Computed values

When monoclinic In$_3$NAsSb (space group Cm) is calculated with HSE, the calculated band gap is 0.00 eV. We ran HSE on triclinic ordered Cs$_{0.5}$Rb$_{1.5}$Cd$_2$OSe$_2$ (space group P1) and found that its calculated band gap is 2.40 eV. We ran GGA-PBEsol on the orthorhombic Pd$_2$Ge$_3$ (001) surface (space group Pnma) (12.6 Å thick film) and found that its calculated band gap is 0.00 eV. We ran rev-vdW-DF2 on triclinic Te$_4$O$_6$Cl$_3$F (space group P1) and found that its calculated band gap is 2.52 eV. When the monoclinic Bi$_2$Ge$_2$O$_7$ (110) surface (space group C2/m) (5.7 Å thick film) is calculated with EV93, the calculated band gap is 3.01 eV. We ran HSE on tetragonal WCoSr$_2$O$_6$ (space group I4/m) (remark: not the ground state) and found that its calculated band gap is 2.46 eV. We ran HISS on the (010) surface of Ba2BiSbO6 (space group C2/m) (9.0 Å film) and found that its calculated band gap is 2.03 eV. We ran HSE06+D3 on a sheet of orthorhombic MoSSe (space group Pnnm) (3L) and found that its calculated band gap is 1.73 eV. Experiment gives MoSSe (Janus 1H monolayer, P3m1) an optical gap of 1.75 eV (monolayer, 77 K, photoluminescence).